First-principles data

- TiCrNb16 (C2/m): r2SCAN mean density of states in a window of roughly ±0.4 eV centred on EF 1.341 states/eV per atom
- Cs3Au2I (C2/c): PBEsol (remark: doubtful) direction-averaged hole mass mh (harmonic mean) 1.210 m₀
- orthorhombic Fe7Pd (Pmmm): rVV10 magneto-crystalline anisotropy energy (MAE) per volume (positive values favour an easy axis) 0.180 MJ/m³, orbital magnetic moment of the most magnetic element 0.063 μB, polycrystalline Poisson's ratio ν (Hill average) 0.323, polycrystalline longitudinal elastic wave velocity vl 5.484 km s⁻¹, polycrystalline shear wave velocity 2.806 km s⁻¹, θD^el 403.9 K
- C4H6Cl10Si4 (P-1): GLLB-SC theoretical band-gap energy 8.15 eV
- monoclinic CdSbO2F (P2_1/m), ε_[010] = +2%, uniaxial: r2SCAN+D3(BJ) average volume per atom 15.3 Å³ per atom
- monoclinic Ta3Zr2Fe2 (C2/m), ε_biax = -1.2% in the (001) plane: r2SCAN mean density of states in a window of roughly ±0.2 eV centred on EF 0.760 states/eV per atom, strain energy per atom 3.124 meV per atom, average in-plane normal stress (+ tensile, − compressive) -2.527 GPa
- triclinic C4H12I4N2 (P-1), pressurized to 1.5 GPa: r2SCAN lowest q = 0 optical phonon frequency ν_opt (minus sign if imaginary) 43.74 1/cm
- orthorhombic ordered Sn0.5Si0.5C3 (Amm2), ε_[010] = +2%, uniaxial: mBEEF (remark: doubtful: the k-mesh, or the interpolation on it, may be too coarse) optical reflectance for 589 nm light 15.71 %, 589 nm refractive index 1.398, optical extinction coefficient at a wavelength of 589 nm 0.940
- NbPd2 (Immm), at 6 GPa: HSE06 mean density of states in a window of roughly ±0.2 eV centred on EF 0.472 states/eV per atom, mean magnitude of the group velocity on the Fermi surface 6.974 10⁵ m/s
- CsRbOsCl4Br2 (I-4m2): HSEsol highest spin moment of any atom 1.539 μB
- C4Si (R3m), -1.2% uniaxial strain along [0001]: GFN1-xTB (tight binding) theoretical min. direct gap 3.987 eV
- orthorhombic Ca3NiN3 (Cmcm): SevenNet-l3i5 (machine-learned potential) (remark: without LO-TO splitting) ω_max(Γ) 559 1/cm
- rhombohedral InTlF6 (R-3): PBEsol ΔEf -2.15 eV/atom
- tetragonal InCuFe2S4 (I-42m): PBEsol net spin moment 0.00 Bohr magnetons per atom
- cubic VMo3 (Fm-3m), pressurized to 5 GPa: r2SCAN mean density of states in a window of roughly ±0.2 eV centred on EF 0.500 states/eV per atom, mean magnitude of the group velocity on the Fermi surface 6.840 10⁵ m/s, G_VRH 114.7 GPa, VRH-averaged elastic modulus E 302.2 GPa, C11 490.7 GPa, C12 169.3 GPa
- tetragonal SrCaAg2F8 (I422): OFR2 (remark: doubtful: it includes the strain energy of another functional's geometry) ΔEf -2.52 eV/atom
- monoclinic C6H8N8O8 (C2/m), pressurized to 3 GPa: r2SCAN+D3(BJ) average volume per atom 8.4 Å³ per atom; vs experiment: C6H8N8O8 (C2/m) at ambient pressure: volume 9.69 Å³/atom (294 K, diffraction)
- Hf3TaSn2 (P-3m1): PBEsol (remark: without LO-TO splitting) ω_max(Γ) 195 1/cm
- trigonal Ca3Al3Si2TaO14 (P321): r2SCANh theoretical band-gap energy 6.19 eV
- orthorhombic Sr2SO (Pmma): MACE-MPA-0 (machine-learned potential) ΔEf -2.28 eV/atom
- orthorhombic Hf2NbIn (Cmcm): r2SCAN density 11.37 g cm⁻³, nearest-neighbor distance averaged over all atoms 2.921 Å, length of lattice vector a 6.503 Å, unit-cell parameter b 10.15 Å, cell length c 4.996 Å, average In-site bond length (12 nearest neighbors) 3.101 Å
- Ti2Ta2Nb2C3 (C2/m): WC mean density of states in a window of roughly ±0.2 eV centred on EF 0.542 states/eV per atom
- rhombohedral Na3VSSe3 (R3m), constrained to the Ag3VSSe3 lattice: HSE12s theoretical band-gap energy 2.63 eV
- tetragonal Ti5Ir (P4/mmm): PET-OMAD-S (machine-learned potential) (remark: without LO-TO splitting) ω_max(Γ) 289 1/cm